AlScCO (space group P3m1) was studied in r2SCAN+rVV10, where its mean atomic volume equals 11.6 Å³/atom. Experiment gives AlScCO (R-3m) a volume of 11.55 Å³/atom (293 K, diffraction).
Within r2SCANh, strontium tellurite (space group C2/c) is found to have a mean atomic volume of 18.9 Å³/atom. In the lab, it shows a volume of 18.33 Å³/atom (diffraction).
Within r2SCAN+U, iron(III) antimonate (space group Cmmm) is found to have a bulk modulus K of 203 GPa.
The (201) surface of NO2F (space group C2/c) was studied in r2SCAN+rVV10, where its surface formation energy equals 0.11 J/m^2.
tantalum monocarbide (space group I4₁md) was studied in r²SCAN, where its mean atomic volume equals 11.5 Å³/atom. When TaC (Fm-3m) is measured, the volume is 11.04 Å³/atom (diffraction).
Within Boltzmann equation in r2SCAN+rVV10, Au₃Ag₃Ge₁₀P₁₂ (space group R3m) (temperature: 300) is found to have a directionally averaged lattice thermal conductivity κ_L at room temperature from the r2SCAN phonon BTE of 0.60 W/(m K), a 300 K lattice thermal conductivity (LTC) in the lowest-κ direction from r2SCAN Boltzmann transport calculations of 0.55 W/(m K), a ratio of largest to smallest principal lattice thermal conductivity at room temperature from the phonon Boltzmann equation at the r²SCAN level of 1.28, a mean fractional phonon linewidth at room temperature from r²SCAN Boltzmann transport calculations of 5.85 % and a Wigner coherence term as a fraction of the total lattice thermal conductivity at room temperature (r2SCAN, Boltzmann transport) of 50.44 %.
Within r²SCAN, AlCo₂Ge (space group Fm-3m) is found to have a bulk modulus K of 197 GPa.
Gd2Po2O7 (space group Fd-3m) was studied in HSE06, where its calculated lowest direct bandgap equals 2.48 eV and its calculated E_g^SOC equals 2.26 eV.
Within r²SCAN, the (0001) surface of La₄BaSi₃O₁₃ (space group P6₃) is found to have a surface formation energy of 0.87 J/m^2.
potassium tetratitanate (space group C2/m) (temperature: 300) was studied in Boltzmann equation in the hybrid HSE06, where its direction-averaged lattice thermal conductivity κ_lat at room temperature from the HSE06 phonon BTE equals 2.27 W/(m K), its lowest directional lattice thermal conductivity at room temperature from the Boltzmann transport equation with HSE06 equals 0.98 W/(m K), its ratio of largest to smallest principal lattice thermal conductivity at room temperature from the phonon Boltzmann equation at the HSE06 level equals 3.87, its avg. phonon linewidth/frequency (300 K, BTE, HSE06) equals 3.00 % and its coherence fraction κ_C/κ_L at room temperature (HSE06, BTE) equals 27.00 %.
KOH (space group Cmc21) was studied in HSE06, where its calculated E_gap equals 5.74 eV.
BeSiTe₂ (space group R3m) was studied in r2SCAN+rVV10, where its ΔH_f equals -0.08 eV atom⁻¹.
Within PBEsol, NbZrGe (space group I4/mmm) is found to have a shear modulus of elasticity of 63 GPa and a Young's modulus E of 168 GPa.
Within r2SCAN, with HSE06's ε∞, RuTiYO₆ (space group P2₁/m) is found to have an ε_s of 22.7.
Within r2SCAN+rVV10, Pd₂KSe₃ (space group P-3m1) is found to have a minimum directional electron effective mass of 0.35 m_0, a heaviest principal electron mass of 11.08 m_0, an energy separation to the next conduction band at the CBM of 0.73 eV, a minimum interband spacing to the next-higher band over near-edge electron states of 0.51 eV, an abs(E_c↑ − E_c↓) of 0.00 eV and a minimum eigenvalue of the hole effective-mass tensor of 0.83 m_0.
Pt3Te22 (space group Cm) (wavelength: 633, thickness: 10) was studied in r²SCAN, where its CIELAB b* equals 2, its C* equals 2, its solar absorptance α_s (flat surface) equals 20 %, its visible light transmittance of a film 10 nm thick equals 28 %, its hyperbolic window width ΔE equals 0.00 eV and its difference in reflectivity between polarization directions at a wavelength of 633 nm equals 20 points.
AlLaBaSiO₆ (space group F-43m) was studied in HSE06, where its calculated E_gap equals 5.72 eV.
Within r²SCAN, CuNb₂Ti (space group P4/nmm) is found to have a relative width of the superconducting gap distribution on the Fermi surface in r2SCAN, with any spin-orbit coupling correction of 76 %, a clean-limit London penetration depth (r2SCAN, with any spin-orbit correction) of 55 nm, a r2SCAN superconducting coherence length in the clean limit, including any spin-orbit correction of 25 nm, a r2SCAN λ⟨ω²⟩ with spin-orbit correction where applied of 314 meV² and an Allen-Dynes logarithmic average frequency ω_ln (r2SCAN, any SOC correction included) of 13.4 meV.
Within r2SCAN+rVV10, TaAuO₃ (space group R3c) is found to have a crystal density of 11.71 g/cm^3, a ΔE vs. competing phases of 301 meV/atom and an energy of cohesion of 6.06 eV atom⁻¹.
Within r2SCANh, Hf₄BaRb₂Ge₃O₁₆ (space group Cm) is found to have a calculated E_gap of 4.82 eV.
Within HSE06, BiNOF₆ (space group R3) is found to have a calculated E_gap of 4.64 eV.
The (110) surface of CdZnBr4 (space group I41cd) was studied in r²SCAN (remark: perhaps lowered by a distortion), where its surface formation energy equals 0.17 J/m^2.
Pd₄LiO₅ (space group P2/m) was studied in isotropic Eliashberg theory in PBEsol, where its superconducting transition temperature from isotropic Eliashberg theory equals 0.0 K.
Within r²SCAN, molybdenum difluoride dioxide (space group Cmcm) is found to have a ΔH_f of -2.42 eV atom⁻¹. In the lab, MoO2F2 (phase not stated) shows a formation enthalpy of -1200 kJ/mol (298 K).